According to PET-OMat-S (machine-learned potential), AgSn4 in I4/mmm, tetragonal has a V/N of 25.8 A^3/atom.

At the r²SCAN level, rocksalt aluminum nitride (ε_biax = -1.2% in the (001) plane) shows a V/N of 8.1 A^3/atom. Experimentally, unstrained AlN (P63mc) has a volume of 10.43 Å³/atom (diffraction).

According to HISS, ramsdellite titanium dioxide (external pressure of 10 GPa) has a V/N of 10.2 A^3/atom. In experiments on TiO2 (Pnma) at ambient pressure, the volume is 11.43 Å³/atom (diffraction).

At the MACE-MPA-0 (machine-learned potential) level, TiRuRhGe in F-43m, cubic shows a V/N of 14.2 A^3/atom.

At the GGA-PBEsol level, Tl3BiTe4 in I4/mmm, tetragonal shows a V/N of 32.1 A^3/atom.

According to MACE-MPA-0 (machine-learned potential), IrPdO4 in Cmmm, orthorhombic has a V/N of 11.3 A^3/atom.

At the HSE level, LuGaCO in R-3m, rhombohedral shows a V/N of 13.1 A^3/atom.

According to GGA-PBEsol, KSmSe2 in R-3m has a V/N of 29.6 A^3/atom.